C12H7N3OS (Cc): calculated and measured properties

Volume. In the lab it is 11.36 Å³/atom (100 K, diffraction) and 11.79 Å³/atom (298 K, diffraction). Calculations give 10.96 Å³/atom with r²SCAN+rVV10.